NaCuTa2N4 (P-3m1)
functional: r2SCANh
atomic volume: 12.1 Å3/atom

BeN₄Si₂Zn (Pc, No. 7)
functional: HSEsol
atomic volume: 9.1 Å3/atom

B₇Be₃N₇Te₃ (P3̄, No. 147)
functional: r2SCAN meta-GGA
atomic volume: 13.9 Å3/atom

HgV2O6 (C2/m)
functional: r2SCAN+U
atomic volume: 12.6 Å3/atom
expt.: HgV2O6 (Pbca): volume = 11.81 Å³/atom (diffraction)

B₆C₅Hf₂Ta₆ (P6̄m2, No. 187)
functional: r2SCAN meta-GGA
atomic volume: 10.5 Å3/atom

YSiTe3 (P-1)
functional: r2SCAN+rVV10
atomic volume: 33.7 Å3/atom

AsB₂P (P3m1, No. 156)
functional: r2SCAN+rVV10
atomic volume: 12.6 Å3/atom

MoO₅V (P4/n, No. 85)
functional: r2SCAN+U+rVV10
atomic volume: 12.7 Å3/atom
expt.: volume = 13.30 Å³/atom (diffraction)

Pd8Au7In3 (Cmmm)
functional: r2SCAN+rVV10
atomic volume: 16.4 Å3/atom

Cs₂MgTe₂ (P4̄m2, No. 115)
functional: r2SCAN+rVV10
atomic volume: 40.7 Å3/atom

DyNaTe₂ (R3̄m, No. 166)
functional: r2SCAN+rVV10
atomic volume: 30.9 Å3/atom

AsGaGe₂Hg₈Te₁₆ (P4̄, No. 81)
functional: r2SCAN+rVV10
atomic volume: 32.5 Å3/atom

F₁₆Ge₂HfMoO₂Te₃ (C2, No. 5)
functional: r2SCAN+rVV10
atomic volume: 15.3 Å3/atom

MgAu2GeS4 (I-42m)
functional: r2SCAN meta-GGA
atomic volume: 22.0 Å3/atom

GaNaO₂ (R3̄m, No. 166)
functional: r2SCAN+rVV10
atomic volume: 10.1 Å3/atom
expt.: GaNaO2 (Pna21): volume = 13.12 Å³/atom (diffraction)

Tm3YBi4 (Pm-3m)
functional: r2SCAN meta-GGA
atomic volume: 30.6 Å3/atom

HgZn4BeTe6 (Cm)
functional: r2SCAN+rVV10
atomic volume: 28.0 Å3/atom

Pd₂Zr (P6₂22, No. 180)
functional: r2SCAN+rVV10
atomic volume: 16.9 Å3/atom

Se₄TaTi (P2/m, No. 10)
functional: rev-vdW-DF2
atomic volume: 21.8 Å3/atom

Er₂Sn₄Zr₃ (P2₁/c, No. 14)
functional: r2SCAN meta-GGA
atomic volume: 24.4 Å3/atom

MnF2 (P-3m1)
functional: r2SCAN+rVV10
atomic volume: 12.8 Å3/atom
expt.: MnF2 (P42/mnm): volume = 13.10 Å³/atom (diffraction)

B₂O₆Sr₃ (R3̄c, No. 167)
functional: DFT (PBEsol)
atomic volume: 13.2 Å3/atom
expt.: volume = 13.48 Å³/atom (diffraction)

NaHfTa6Bi (P4/nmm)
functional: r2SCAN meta-GGA
atomic volume: 21.0 Å3/atom

Se₃Sn₄Te (Cmc2₁, No. 36)
functional: r2SCAN+rVV10
atomic volume: 28.7 Å3/atom

S₄Sc₇Se₄Sr (Pmmm, No. 47)
functional: r2SCAN meta-GGA
atomic volume: 20.0 Å3/atom

Mg4Au5Hg2 (I4/mmm)
functional: r2SCAN meta-GGA
atomic volume: 18.6 Å3/atom

AgFeSe₂ (Ibam, No. 72)
functional: r2SCAN meta-GGA
atomic volume: 23.5 Å3/atom

AgF₈Ta (P1̄, No. 2)
functional: r2SCAN+rVV10
atomic volume: 16.9 Å3/atom

CaZn3As3 (P63/mmc)
functional: r2SCAN meta-GGA
atomic volume: 21.6 Å3/atom

KLi4Ti4Ga6 (P4/mmm), no spin
functional: r2SCAN+rVV10
atomic volume: 19.0 Å3/atom

Al₂GaLi₃S₁₀Si₁₀Zn₄ (Cm, No. 8)
functional: r2SCAN+rVV10
atomic volume: 19.8 Å3/atom

Ba₃C₆Ni₂ (R3̄m, No. 166)
functional: r2SCAN+rVV10
atomic volume: 20.1 Å3/atom